We ran r²SCAN+U on Ca₂AlV₂O₉ (P2₁/m, #11) and found that its ΔH_f is -2.8 eV per atom.
We ran HSE06 hybrid DFT on Ca₇MgCd₂O₁₀ (Cm, #8) (carriers: electrons) and found that its minimum eigenvalue of the electron effective mass tensor at the HSE06 level is 0.39 m_e, its HSE06 conduction-band effective mass in the heavy-mass direction is 0.42 m_e, its assured electron density-of-states effective mass (HSE06) is 0.40 m_e, its electron Fermi-surface complexity factor calculated with the HSE06 hybrid functional is 1, its assured HSE06 conduction-band complexity factor is 1 and its minimum vertical separation between the two lowest conduction bands near the CBM (HSE06) is 1.27 eV.
We ran r²SCAN+U+rVV10 on Ti₅Sn₂O₁₂ (P2₁/m, #11) and found that its net magnetization is 0.0 μB/atom.
When HgBeTe₂ (I-42d, #122) is calculated with r²SCAN+rVV10, the bulk elastic modulus is 51 GPa.
When a (100) slab of Pr₃Tb₃Al₂Br₆ (Fmmm, #69) is calculated with r2SCAN meta-GGA (remark: on the PrTbAlBr side of (100), nearest to Al), the dissociative chemisorption energy of H₂ with fragments on neighbouring sites at the r²SCAN level is -0.83 eV.
When LaTh₃Al₈ (P6/mmm, #191) is calculated with r2SCAN meta-GGA, the bulk elastic modulus is 83 GPa.
When a (10-17) slab of MnCo₂Ni₂Al₅ (R-3m, #166) is calculated with r2SCAN meta-GGA, the work function Φ is 4.5 eV.
When Ti₁₅IrO₃₂ (C2, #5) is calculated with r²SCAN+U, the density is 4.27 g cm⁻³ and the energy relative to competing phases is 37 meV per atom.
When zircon-type LuVO₄ is calculated with HSE06 hybrid DFT, the cell volume per atom is 13 Å³ per atom. Experimentally, it has a volume of 12.80 Å³/atom (298 K, diffraction).
We ran r2SCAN meta-GGA on CsLa3SnTe3 (P21/m) and found that its elastic shear modulus is 20 GPa and its elastic modulus is 50 GPa.
We ran HSE06 hybrid DFT on alpha-Se₄N₄ and found that its calculated minimum direct band gap is 2.74 eV.
When Li₆Ba₈Zn₂NF₂₃ (I4/mmm, #139) is calculated with r2SCAN meta-GGA, the ΔH_f is -3.5 eV per atom.
We ran a learned potential, on a structure that the potential relaxed and DFT didn't on BaSc₂Ti₃Tc₄ (P4/nmm, #129) and found that its MLIP-relaxed volume (no DFT relaxation) is 21.66 Å³ per atom, its energy of formation ΔE_f from a machine-learned interatomic potential at the geometry optimized with that potential rather than DFT is -0.231 eV per atom and its MLIP energy above competing phases (MLIP-relaxed structure, no DFT relaxation) is 90 meV per atom.
We ran r2SCAN meta-GGA on Nb2Au (Cmme) and found that its net magnetization is 0.0 μB/atom.
When Sn₄Se₃S₅ (R3m, #160) (element: S, temperature: 600, vacancies: 2) is calculated with PET-MAD, by classical dynamics (remark: an upper limit), the base-10 logarithm of the sulfur tracer diffusivity D* (or its upper bound) at 600 K and 2% vacancies on the S sublattice, by MD using a universal MLIP is -8.33 cm²/s and the log₁₀ S-ion conductivity (or upper bound) at 600 K with 2% S vacancies from MD with a universal interatomic potential is -3.03 S/cm.
We ran r²SCANh on Sr2GeVO6 (I4/mmm) and found that its maximum local moment m_max is 0.77 μ_B, its μ_0M is 0.00 T and its E(lowest non-FM order) − E(FM) is -6 meV per magnetic atom.